Compound & Space group & Case & Functional & Remark & Result & experiment \\
\hline
YAgCd & P-62m & - & DFT-PBEsol & - & formation energy from the elements -0.38 eV per atom & - \\
tetragonal Hg$_{2}$Li$_{2}$Zn & P4/m & - & DFT-r2SCAN & - & bandwidth of hyperbolic dispersion 0.00 eV; chroma C* 1; L* colour parameter 92; CIELAB a* -1; yellowness (b*) 0.00; minimum plasma energy over polarizations 7.00 eV & - \\
LiReO4 & I41/a & - & DFT-r2SCAN & - & ε$_{s}$ 11.7 & - \\
trigonal TlTe (thallium monotelluride) & P$\bar{3}$m1 & - & r2SCAN+rVV10 & - & calculated bandgap energy 0.00 eV & - \\
Th3AlSi3H2 & P-62m & - & DFT-r2SCAN & - & magnetic moment 0.00 Bohr magnetons per atom & - \\
triclinic Bi$_{4}$O$_{7}$ & P$\bar{1}$ & gap: HSE06, wavelength: 589, thickness: 500 & r2SCAN+rVV10 with independent particles and HSE06's gap, where absorption reaches 1 per μm & by direct transitions alone, 0.25 eV above the indirect gap & optical absorption edge taken at α = 1 μm⁻¹ 2.42 eV & - \\
trigonal Be$_{6}$F$_{30}$GeK$_{8}$Li$_{6}$ & P3 & - & r2SCAN+rVV10 & - & V/N 13.6 Å^3/atom & - \\
trigonal Ga$_{4}$Mg$_{3}$Se$_{9}$ & P$\bar{3}$m1 & - & DFT-HSE06 & - & calculated lowest direct bandgap 1.31 eV & - \\
orthorhombic BaNiPbSn$_{3}$ & Cmcm & - & DFT-r2SCAN & - & V/N 26.2 Å^3/atom & - \\
tetragonal Ag$_{4}$CdLi$_{2}$Ti$_{3}$ & P4/mmm & - & DFT-r2SCAN & - & logarithmic average phonon frequency ω$_{log}$ in r2SCAN 15.4 meV; λ$_{L}$ (clean limit, r2SCAN) 55 nm; r2SCAN superconducting coherence length in the clean limit 569 nm; relative spread of the superconducting gap Δ$_{k}$ across the Fermi surface in r2SCAN 126 %; λ$_{ep}$⟨(ħω)²⟩ with the r²SCAN functional 212 meV²; thermodynamic critical field μ₀H_c(T = 0 K) 8 mT & - \\
hexagonal CsHoS$_{2}$ & P6$_{3}$/mmc & - & DFT-HSE06 & 4f levels left out & calculated bandgap energy 2.99 eV & - \\
trigonal AlBBaO$_{4}$ & P3 & - & DFT-PBEsol & - & maximum longitudinal piezoelectric stress coefficient 1.59 C/m²; piezoelectric charge coefficient d$_{33}$ along the direction of its maximum 52.4 pC/N; maximum longitudinal piezoelectric voltage coefficient 331.2 mV m/N; highest piezoelectric charge constant in shear 48.3 pC/N; d$_{h}$ 39.9 pC/N; maximum thickness-mode coupling k_t² for longitudinal bulk acoustic waves 45.5 % & - \\
hexagonal BEuPt$_{4}$ & P6/mmm & - & DFT-r2SCAN & - & density 15.83 g/cm³; energy relative to the most stable decomposition products -2 meV atom⁻¹; E$_{coh}$ 5.95 eV per atom; density of states at the Fermi energy 0.98 per eV per atom & - \\
rhombohedral Cl$_{3}$CuSn & R3c & - & r2SCAN+rVV10 & - & density 3.90 g/cm³; energy relative to the most stable decomposition products 64 meV atom⁻¹; E$_{coh}$ 3.23 eV per atom & - \\
Rb2NaZn3P3 & P-62m & - & DFT-r2SCAN & without LO-TO splitting & ω$_{max}$(Γ) 377 cm⁻¹ & - \\
cubic CaSn$_{6}$Y & Fm$\bar{3}$m & - & anisotropic Eliashberg theory in PBEsol & - & T$_{c}$ (aniso. Eliashberg) 3.1 K & - \\
cubic ErTl$_{3}$ & Pm$\bar{3}$m & - & DFT-r2SCAN & - & formation energy from the elements -0.25 eV per atom & - \\
gamma-gallium selenide & R3m & - & r2SCAN+rVV10 with independent particles and r2SCAN+rVV10's gap, where absorption reaches 1 per μm & - & optical absorption edge taken at α = 1 μm⁻¹ 1.84 eV & - \\
tetragonal Ba(BF$_{4}$)$_{2}$ (barium tetrafluoroborate) & I4/m & - & r2SCAN+rVV10 & - & ε$_{s}$ 3.7 & - \\
PaTc2Si & Fm-3m & - & PET-OMat, quasi-harmonic to first order (on a structure that the potential relaxed and DFT didn't) & - & α$_{L}$ (directional avg., 300 K, ML potential) 11.0 ×10⁻⁶ K⁻¹; linear thermal expansivity α averaged over 300–1000 K with a machine-learned force field 11.3 ×10⁻⁶ K⁻¹; average Grüneisen parameter at room temperature from a machine-learning potential 2.58; linear thermal expansion coefficient along the a axis at room temperature from a machine-learning potential 11.0 ×10⁻⁶ K⁻¹; linear thermal expansion coefficient along the b axis at room temperature from a machine-learned potential 11.0 ×10⁻⁶ K⁻¹; axial thermal expansivity (1/c)(dc/dT) at room temperature from an ML potential 11.0 ×10⁻⁶ K⁻¹ & - \\
monoclinic Fe$_{3}$Te$_{3}$Tl & P2$_{1}$/m & - & DFT-r2SCAN & - & magnetic moment 0.00 Bohr magnetons per atom & - \\
hexagonal BeBi$_{3}$Zr$_{5}$ & P6$_{3}$/mcm & - & a learned potential, quasi-harmonic to first order, on a structure that the potential relaxed and DFT didn't & - & α$_{L}$ (directional avg., 300 K, ML potential) 9.5 ×10⁻⁶ K⁻¹; linear thermal expansivity α averaged over 300–1000 K with a machine-learned force field 9.9 ×10⁻⁶ K⁻¹; average Grüneisen parameter at room temperature from a machine-learning potential 1.78; (∂P/∂T)_V at room temperature from a machine-learned interatomic potential 3.25 MPa/K; linear thermal expansion coefficient along the a axis at room temperature from a machine-learning potential 8.9 ×10⁻⁶ K⁻¹; linear thermal expansion coefficient along the b axis at room temperature from a machine-learned potential 8.9 ×10⁻⁶ K⁻¹ & - \\
LaBiTa2O8 & C2 & - & r2SCAN+rVV10 & - & density 8.68 g/cm³; energy relative to the most stable decomposition products 19 meV atom⁻¹; E$_{coh}$ 6.86 eV per atom & - \\
tetragonal Al$_{3}$IrSr & I4mm & - & DFT-r2SCAN & - & V/N 20.6 Å^3/atom & - \\
chalcopyrite zinc silicon arsenide & I$\bar{4}$2d & temperature: 300 & PET-OMat, anharmonic (SCPH), on a structure that the potential relaxed and DFT didn't & - & static frequency of the softest supercell mode at room temperature from SCPH with an MLIP 46 cm⁻¹; static frequency of the softest cell-doubling mode at room temperature (SCPH, machine-learned potential) 58 cm⁻¹; static frequency of the lowest-lying zone-centre optic mode, provided it is polar, at room temperature by SCPH with a machine-learning interatomic potential 70 cm⁻¹; anharmonicity measure σ^A at room temperature (SCPH, MLIP) 0.20; vibrational free energy F$_{vib}$ at room temperature (SCPH, ML potential) -10.8 meV atom⁻¹; lowest temperature of dynamical stability from SCPH with an MLIP 0.0 K & - \\
cubic MgPtTe & F$\bar{4}$3m & - & r2SCAN+rVV10 & - & V/N 21.2 Å^3/atom & - \\
orthorhombic AsBrIn$_{2}$Se & Pmn2$_{1}$ & - & a calculation of effective masses (r2SCAN on HSE06's structure, without spin-orbit coupling) & or more & largest principal effective mass of holes 50 m₀ & - \\
Zn2GaSbO6 & R3 & - & DFT-HSE06 & - & calculated bandgap energy 3.79 eV & - \\
tetragonal AcSe$_{2}$Tl & I4$_{1}$/amd & - & DFT-r2SCAN & - & high-frequency dielectric constant 7.22; lowest optical phonon frequency at Γ 28 cm⁻¹; phonon ω$_{max}$ 176 cm⁻¹ & - \\
orthorhombic CuLiO & Cmme & - & DFT-HSE06 & - & V/N 10.3 Å^3/atom & CuLiO (I4/mmm): volume = 11.50 Å³/atom (diffraction) \\
SnP & I4mm & - & DFT-r2SCAN & - & intrinsic resistivity at 300 K 8.6 μΩ-cm & - \\
LiBeAs & P4/nmm & gap: HSE06, wavelength: 589, thickness: 500 & an independent-particle absorption spectrum (r2SCAN, shifted to HSE06's gap) & - & calculated energy of the absorption threshold above the fundamental gap 1.20 eV; n at 589 nm 3.16; birefringence at a wavelength of 589 nm 0.163 & - \\